Compound	Symmetry	Method	Remark	Result	observed
KNa2LaI6	R3, #146	DFT (r2SCAN)	without LO-TO splitting	highest Γ-point phonon frequency 150 1/cm	-
stannite Zn2CuInS4	I-42m, #121	r2SCAN+D3(BJ)-ATM	doubtful	ε_s 9.4	-
NbAu5	Cmmm, #65	r2SCAN+D3(BJ)	-	near-Fermi-level density of states (DOS, window half-width ≈ 0.2 eV) 0.786 states/eV per atom	-
Ba2V3O9	P2_1, #4	HSEsol	-	V/N 14.5 Å³ per atom	volume 14.70 Å³/atom (diffraction)